DFT results

HISS+SOC predicts that Hg₃SSeTe [Cm, no. 8] (remark: doubtful: so small a gap may close between the k-points) has a calculated bandgap of 0.09 eV.

PET-MAD-S 1.6 (machine-learned potential) predicts that magnesium boron nitride (Mg₃BN₃) [P4/mmm, no. 123] has a formation energy per atom of -1.02 eV atom⁻¹.

PBEsol predicts that In₂Pd₄Mg₃ [P-3m1, no. 164] has a DOS near EF (about ±0.2 eV) of 0.361 states/eV per atom.

HSE06 predicts that Ce2O2Te [P-3m1] has an atomic volume of 21.7 Å³ per atom. When Ce2O2Te (I4/mmm) is measured, the volume is 21.38 Å³/atom (diffraction).

HSE06 predicts that molybdenum dinitride (MoN₂) [P-6m2, no. 187] (at a pressure of 5 GPa) has a calculated min. direct gap of 1.821 eV.

HSE06 predicts that ZnCuYLa [F-43m, no. 216] (lattice fixed to that of LaYAgZn) has a calculated bandgap of 0.00 eV.

LDA predicts that B19 PtV has an atomic volume of 13.5 Å³ per atom. In the lab, PtV (P4/mmm) shows a volume of 14.08 Å³/atom (diffraction).

TPSS gives ordered Cd₀.₆Hg₀.₄Te [R3m, no. 160] (remark: doubtful: it includes the strain energy of another functional's geometry) a formation energy per atom of -0.29 eV atom⁻¹.

PET-OMat-S (machine-learned potential) gives niobium diarsenide (NbAs₂) [P6₄22, no. 181] (remark: without LO-TO splitting) a highest-frequency Γ mode without LO–TO splitting of 201 cm⁻¹. When NbAs2 (monoclinic, C2/m) is measured, the highest zone-centre phonon is 300 cm⁻¹ (single crystal, 10 K, polarized Raman scattering).

HSE06+BSE gives ZnMg₅O₆ [P4/mmm, no. 123] (at a pressure of 4.5 GPa) a n_BSE(589 nm) of 1.895.

MACE-MPA-0 (machine-learned potential) gives Zn₆MgO₇ [Imm2, no. 44] a VRH shear modulus G of 42.34 GPa, a VRH Young's modulus of 114.4 GPa, a Poisson's ratio νH in the Hill approximation of 0.351, a speed of sound (longitudinal, polycrystalline) of 6.032 km/s, a transverse acoustic velocity vT in polycrystalline form of 2.892 km/s and a Debye temperature ΘD from the average sound velocity of 418.5 K.

r2SCAN gives Pt₂K₄S₂TeSe [Cm, no. 8] a formation energy per atom of -1.05 eV atom⁻¹.

r2SCAN gives Al₂Ru₅Ta₂Ti [P4/mmm, no. 123] a formation energy per atom of -0.71 eV atom⁻¹.

HSE06 gives Pd2CuIn [I4/mmm] a DOS near EF (about ±0.2 eV) of 0.205 states/eV per atom and an average vF of 12.44 10⁵ m/s.

optB88-vdW predicts that ordered Sn₀.₃₇₅Ge₀.₆₂₅ [Cm, no. 8] (under biaxial strain of +3% in the (001) plane) has an atomic volume of 29.8 Å³ per atom.

r2SCAN-L gives WNb₅ [Cmmm, no. 65] an atomic volume of 17.7 Å³ per atom.